r2SCAN+rVV10 run on rock-salt LiBr finished: density = 3.58 g/cm³, energy above competing phases = -927 meV/atom, cohesive energy = 3.29 eV/atom; vs experiment: density 3.464 g/cm³ (NaCl structure), cohesive energy 614 kJ/mol (heats of formation)
r2SCAN+U run on monoclinic titanium oxide (Ti3O5) [Cc] finished: net moment = 0.00 μB/atom
r2SCAN+rVV10 run on trigonal gold tin fluoride (AuSnF3) [P3] finished: volume = 16.5 Å³/atom
r2SCAN run on tetragonal manganese aluminum silicide (Mn4Al3Si5) [P4mm] finished: energy of formation = -0.22 eV/atom
r2SCAN run on MgB12H9 [C2/m], (11-1) surface finished: surface energy = 0.67 J/m2
r2SCAN+rVV10 run on triclinic lanthanum bismuth sulfide (La2BiS5) [P-1] finished: density = 5.39 g/cm³, energy above competing phases = 43 meV/atom, cohesive energy = 5.02 eV/atom
r2SCAN run on Ca3Zn2O5 [R-3m] finished: energy of formation = -2.44 eV/atom
r2SCAN run on orthorhombic scandium germanide (Sc3Ge) [Pbcm] finished: energy of formation = -0.54 eV/atom
r2SCAN run on Ga2RuO6 [P21/c] finished: volume = 10.5 Å³/atom
HSE06 run on rhombohedral LiSbF6 [R-3] finished: theoretical least direct gap = 7.76 eV
r2SCAN run on triclinic potassium chromium manganese hydride (KCr3MnH12) [P1] finished: largest atomic moment = 3.40 μB, magnetisation = 0.00 T, lead of parallel spins over the best other order = -81 meV per magnetic atom
r2SCANh run on V3O4 [I41/amd] finished: theoretical band gap = 1.22 eV
r2SCAN run on monoclinic Ba3CS [C2] (remark: the magnetic order is undecided) finished: largest atomic moment = 0.08 μB, magnetisation = 0.02 T, size of the spin polarisation at Fermi level = 11 %
r2SCAN+DMFT at 600 K, paramagnetic run on tetragonal NiBO2 [I-42d], double counting: following, bands: r2scan, kelvin: 600 finished: gap of the paramagnet by DMFT = 4.0 eV, paramagnet's largest lasting local moment along one axis by DMFT = 0.96 μB, largest instantaneous local moment along one axis by DMFT = 1.02 μB
r2SCAN run on Ca2NbMoO6 [P21/c] finished: shear modulus = 87 GPa, Young's modulus = 225 GPa
PBEsol run on orthorhombic niobium molybdenum nitride (NbMo2N3) [Pmn2_1], compare: mixture finished: band gap in PBEsol = 0.00 eV
r2SCAN+U+rVV10 run on monoclinic cobalt tantalum oxide (CoTa2O7) [C2/c] finished: largest atomic moment = 2.14 μB, magnetisation = 0.00 T, lead of parallel spins over the best other order = -7 meV per magnetic atom
r2SCAN+rVV10 run on monoclinic mercury zinc oxide (Hg2ZnO3) [Pc] finished: energy of formation = -0.83 eV/atom
Boltzmann equation in PET-MAD, on a structure that the potential relaxed and DFT didn't run on tetragonal mercury zinc tin antimonide (HgZnSn2Sb4) [I-4], temperature: 300 finished: mean width of the phonons, as a share of their frequency, at 300 K by the Boltzmann equation in a learned potential = 1.43 %, share of the lattice thermal conductivity that is tunnelling between modes at 300 K by the Boltzmann equation in a learned potential = 1.78 %, share of the heat-carrying phonons' scattering that is by four-phonon collisions at 300 K by the Boltzmann equation in a learned potential = 15.5 %, free path beyond which half of the heat is carried at 300 K by the Boltzmann equation in a learned potential = 136.3 nm
r2SCAN run on tetragonal intermetallic MnCoGa2 [P4/mmm] finished: energy of formation = -0.19 eV/atom
a learned potential, on a structure that the potential relaxed and DFT didn't run on monoclinic gallium selenide (Ga2Se3) [C2/c] finished: volume by a learned potential, on a structure that it relaxed and DFT didn't = 24.87 Å³ per atom, formation energy by a learned potential, on a structure that it relaxed and DFT didn't = -0.688 eV per atom, energy above rivals by a learned potential, on a structure that it relaxed and DFT didn't = 60 meV per atom; vs experiment: Ga2Se3 (Cc): volume 24.56 Å³/atom (diffraction); Ga2Se3 (phase not stated): formation enthalpy -406 kJ/mol
r2SCAN+rVV10 run on orthorhombic hafnium tin oxide (Hf2SnO5) [Pca2_1] finished: density = 8.97 g/cm³, energy above competing phases = 22 meV/atom, cohesive energy = 7.13 eV/atom
r2SCAN run on Mg3Nb15Sn2 [P-4m2] finished: energy of formation = 0.07 eV/atom
r2SCAN run on hexagonal manganese copper phosphide (MnCuP) [P-62m] finished: largest atomic moment = 3.87 μB, magnetisation = 0.00 T, size of the spin polarisation at Fermi level = 0.00 %, lead of parallel spins over the best other order = -301 meV per magnetic atom